First-principles data

Within DFT-HSE06, CsKMoOF5 (Imm2, orthorhombic) (ε_biax = -2% in the (010) plane) is found to have a magnetic moment per atom of 0.11 μB/atom.
In2GaAlAs4 (P3m1, trigonal) was studied in B3PW91, where its theoretical minimum vertical band gap equals 0.938 eV.
Within PET-OMat-S (machine-learned potential), In7P6Sb (R3m, rhombohedral) is found to have a Hill-averaged shear modulus GH of 27.31 GPa, an E_VRH of 69.91 GPa, a C11 of 93.18 GPa, a C12 of 34.46 GPa, a C13 of 29.20 GPa and a C33 of 104.4 GPa.
Within SG4, Rh2Pd3 (R-3m, rhombohedral) (pressure: 4 GPa) is found to have a N(E) within ~0.2 eV of EF of 1.678 states/eV per atom.
WCo5 (Cmmm, orthorhombic) ((001) biaxial strain, ε∥ = +2.4%, ε⊥ = 0) was studied in DFT-r2SCAN, where its magnetic moment per atom equals 0.98 μB/atom.
Within GW (G₀W₀@r2SCAN), MoCl6 (P-31m) is found to have a theoretical minimum vertical band gap of 2.737 eV.
Within DFT-PBEsol, YFeSn (P4/nmm, tetragonal) (cell parameters taken from YFeGe) is found to have a mean distance to the closest neighbouring atom of 2.606 Å and an average Sn-site bond length (4 nearest neighbors) of 2.489 Å.
Within DFT-r2SCAN, LaTlS2 (R-3m, rhombohedral) is found to have an atomic volume of 29.4 A^3/atom.
Within DFT-r2SCAN, NaHgS (C2/m, monoclinic) is found to have a lowest optical-branch frequency at the BZ center (negative for an imaginary mode) of 49.42 1/cm.
PbCdSn2Te4 (I4/mmm) was studied in AM05, where its enthalpy of formation equals -0.31 eV/atom.
Sc2NbSb (Ama2, orthorhombic) was studied in DFT-PBEsol, where its N(E) within ~0.2 eV of EF equals 1.089 states/eV per atom.
ZrTa3C2 (C2/m, monoclinic) was studied in DFT-r2SCAN, where its enthalpy of formation equals -0.68 eV/atom.
Within HSE06+D3, C5H13Cl3N2Zn (P2_1, monoclinic) (pressure: 2 GPa) is found to have a theoretical minimum vertical band gap of 6.901 eV.
In2Ga2PSb3 (P3m1, trigonal) (ε_biax = -1.6% in the (0001) plane) was studied in DFT-PBEsol, where its theoretical energy gap equals 0.00 eV.
Within r2SCAN+D3(BJ), C6H2B2Cl2S4 (P-1, triclinic) (pressure: 2 GPa) (remark: doubtful: two programs disagree under rVV10) is found to have an average electron effective mass of 1.24 m_0.
MnTaMoIr (P4/nmm, tetragonal) was studied in rVV10, where its magnetic moment per atom equals 0.73 μB/atom.
Within DFT-PBEsol, AgCuZn4 (C2/m, monoclinic) (ε_biax = -3% in the (100) plane) is found to have a N(E) within ~0.2 eV of EF of 0.213 states/eV per atom and a mean biaxial stress (tension positive) of -4.228 GPa.
Within DFT-r2SCAN, MgZr7 (Immm, orthorhombic) is found to have a theoretical energy gap of 0.00 eV.
Experimentally, FePt (P4/mmm) at ambient pressure has a net moment of 1.7 μB/atom. L10 FePt (pressure: 4 GPa) was studied in HSE03, where its magnetic moment per atom equals 1.80 μB/atom.
Within HSE06+D3(BJ), C6BrI2N3O6 (C2) is found to have a theoretical minimum vertical band gap of 3.066 eV and a harmonic mean of the directional hole effective masses of 1.687 m_0.
SrRhNiBiSb (P4/nmm) was studied in DFT-PBEsol, where its optical reflectivity at a wavelength of 589 nm equals 40.58 %, its index of refraction at 589 nm equals 2.265, its optical extinction coefficient at a wavelength of 589 nm equals 2.142, its index of refraction at 193 nm equals 1.520 and its optical extinction coefficient at a wavelength of 193 nm equals 2.070.
GaSH (P1, triclinic) was studied in HSE06+D3(BJ) (remark: doubtful: it includes the strain energy of another functional's geometry), where its enthalpy of formation equals -0.53 eV/atom.
Measurements on SrGeP2O8 (C2/c) find a volume of 12.17 Å³/atom (293 K, diffraction). β-SrGeP2O8 was studied in SevenNet-l3i5 (machine-learned potential), where its atomic volume equals 12.7 A^3/atom.
NiPtSi2 (Pmc21) was studied in HISS, where its atomic volume equals 13.1 A^3/atom.